Q: What does AM05 give for PbVO$_{2}$(SeO$_{3}$)F in Pbca, no. 61?
A: The cell volume per atom is 14.8 Å3/atom.
Measurements on PbVO2(SeO3)F (Pbca) find a volume of 14.46 Å³/atom (293 K, diffraction).

Task: estimate the B3LYP result for NaInO2 in R-3m (on the r2SCAN structure).
Answer: theoretical band gap E$_{g}$ 3.92 eV
In experiments on it, the band gap is 3.9 eV (rhombohedral delafossite, powder, diffuse reflectance spectroscopy).

Q: What does B3LYP give for ilmenite NiTiO$_{3}$ (remark: of the electrons alone, at long wavelengths)?
A: The refractive index n is 2.30 and the birefringence magnitude is 0.155.

Task: estimate the PBEsol result for siderite (FeCO3) in R-3c.
Answer: m$_{spin}$(Fe) 3.31 μ_B
Experimentally, it has an ordered moment of 5 μB (calcite type, for Fe, neutron diffraction).

Q: What does r2SCAN-L give for Ni2Si in Pnma?
A: The E$_{form}$ is -0.45 eV per atom.
When it is measured, the formation enthalpy is -132 kJ/mol (anti-PbCl2 type, low-temperature form, 298 K).

Q: What does LAK give for Cs$_{2}$HgSn$_{3}$Se$_{8}$ in P2$_{1}$2$_{1}$2$_{1}$, no. 19?
A: The E$_{form}$ is -0.66 eV per atom.

Task: estimate the r2SCAN-L result for Cr2N in P-31m.
Answer: m$_{spin}$(Cr) 1.57 μ_B

Q: What does BEEF-vdW give for olivine-type Mg$_{2}$GeSe$_{4}$?
A: The unit-cell parameter a is 13.701 angstrom, the cell parameter along the b axis is 7.964 angstrom and the unit-cell parameter c is 6.427 angstrom.

Task: estimate the PBE result for Cr$_{3}$Si in Pm$\bar{3}$n, no. 223.
Answer: m$_{spin}$(Cr) 0.00 μ_B

Q: What does r2SCAN+D4 give for scheelite-type SrMoO$_{4}$?
A: The compressional wave velocity v$_{p}$ is 5.13 km s⁻¹, the transverse sound speed c$_{T}$ is 2.79 km s⁻¹ and the Debye characteristic temperature is 377 K.
Measurements on SrMoO4 (I41/a) find a longitudinal speed of sound of 5.106 km/s (298 K, Hill average from single-crystal elastic constants, ultrasonic pulse), a transverse speed of sound of 2.83 km/s (298 K, Hill average from single-crystal elastic constants, ultrasonic pulse) and a Debye temperature of 252 K (scheelite, from elastic constants).

Q: What does r2SCAN+D3 give for stannite Cu2CdSnSe4 in I-42m?
A: The unit-cell parameter a is 5.820 angstrom and the unit-cell parameter c is 11.397 angstrom.
Measurements on it find a = 5.826 Å (tetragonal).

Task: estimate the r2SCAN0 result for Ti$_{4}$O$_{7}$ in P$\bar{1}$, no. 2 (r2SCAN+U relaxed structure).
Answer: theoretical band gap E$_{g}$ 2.31 eV
Experiment gives Ti4O7 (phase not stated) an optical gap of 0.25 eV (low-temperature phase, absorption onset near 5 um, optical absorption onset).

Q: What does r2SCAN+rVV10 give for rhombohedral Bi in R$\bar{3}$m, no. 166?
A: The bulk elastic modulus is 35 GPa.
Measurements on it find a bulk modulus of 33 GPa (298 K).

Q: What does rev-vdW-DF2 give for B31 RhGe?
A: The cell volume per atom is 15.3 Å3/atom.
As measured, it has a volume of 15.01 Å³/atom (diffraction).

Q: What does HSEsol give for rhombohedral LaAlO$_{3}$ in R$\bar{3}$c, no. 167?
A: The bulk elastic modulus is 211 GPa.
When it is measured, the bulk modulus is 190 GPa.

Q: What does vdW-DF2 give for chalcopyrite ZnSiP$_{2}$ in I$\bar{4}$2d, no. 122?
A: The unit-cell parameter a is 5.534 angstrom and the unit-cell parameter c is 10.727 angstrom.
Experimentally, it has a = 5.4, c = 10.441 Å (chalcopyrite, 298 K).

Q: What does r2SCAN+rVV10 give for alpha-SnSe in Pnma?
A: The E$_{form}$ is -0.48 eV per atom.
Experimentally, it has a formation enthalpy of -21.7 kcal/mol (298 K, hot-zone calorimetry).

Task: estimate the MS2 result for rocksalt SrS.
Answer: cell volume per atom 27.3 Å3/atom
Measurements on SrS (Fm-3m) find a volume of 27.27 Å³/atom (diffraction).

Task: estimate the PBEsol result for LuCo$_{3}$ in R$\bar{3}$m, no. 166.
Answer: E$_{form}$ -0.22 eV per atom

Task: estimate the optB88-vdW result for Ti3AlC2 in P63/mmc.
Answer: cell volume per atom 12.7 Å3/atom

Task: estimate the PET-OMat, Reuss's bound at 300 K, on a structure that the potential relaxed and DFT didn't result for BaV$_{6}$O$_{11}$ in P6$_{3}$/mmc, no. 194.
Answer: bulk elastic modulus 154 GPa

Task: estimate the PBE result for TaCl$_{4}$ in C2/m, no. 12.
Answer: cell volume per atom 31.5 Å3/atom
Experimentally, it has a volume of 24.57 Å³/atom (diffraction).

Task: estimate the vdW-DF3-opt2 result for PbHfO$_{3}$ in Pbam, no. 55.
Answer: theoretical band gap E$_{g}$ 2.63 eV
Experimentally, it has a band gap of 3.4 eV (perovskite, optical measurement).

Q: What does PBE0 give for rhodochrosite (MnCO3) in #167?
A: The elastic stiffness c33 is 124 GPa, the elastic stiffness c44 is 40.5 GPa and the elastic stiffness c66 is 61.0 GPa.
When it is measured, the C33 is 133 GPa (Brillouin scattering), the C44 is 44.5 GPa (Brillouin scattering) and the C66 is 66 GPa (Brillouin scattering).